HgZn₃Se₂Te₂ (R3m), +2% uniaxial strain along [1-100], other dimensions held by Stillinger-Weber (force field) (remark: without LO-TO splitting) -> highest phonon wavenumber at q = 0 (without LO–TO splitting) 305 1/cm
CsRb₂Ir₃Se₆ (Cm) by MACE-MPA-0 (machine-learned potential) (remark: without LO-TO splitting) -> highest phonon wavenumber at q = 0 (without LO–TO splitting) 201 1/cm
CuSi (Immm) by HSEsol -> lowest Γ-point phonon frequency excluding acoustic modes (imaginary reported as negative) 79.56 1/cm
B19 TiAu (Pmma), +0.5% biaxial strain in the (001) plane by r²SCAN+rVV10 -> average Fermi velocity 3.636 10⁵ m/s, spin polarization near EF 13.66 %, largest atomic spin magnetic moment 0.976 μB, strain energy Es 0.668 meV/atom, mean in-plane stress σ∥ (positive = tensile) 1.139 GPa; vs observed: TiAu (Pmma): ordered moment 0.15 μB (for Ti, at 2 K, by neutron diffraction, on a polycrystal)
Cd5SSeTe3 (R3m), -1.6% uniaxial strain along [0001] by r2SCAN -> strain energy Es 1.404 meV/atom, uniaxial stress (tension positive) -0.875 GPa
Ti2GaN (R-3m) by PBEsol -> density of states within about 0.2 eV of the Fermi energy 0.419 states/eV per atom, average Fermi velocity 3.350 10⁵ m/s, VRH shear modulus G 103.3 GPa, aggregate Young's modulus Y (VRH) 257.2 GPa, elastic stiffness coefficient c11 323.8 GPa, elastic stiffness coefficient c12 81.31 GPa
Li4Cl3Br (Pm-3m), +2.4% biaxial strain in the (001) plane, other dimensions held by HSE06 -> calculated bandgap 7.0 eV
indium(II) sulfide (R3̄m), +4.5% shear strain between [11-20] and [0001] by r²SCAN+D3(BJ)-ATM -> strain energy Es 1.642 meV/atom, shear stress τ 0.431 GPa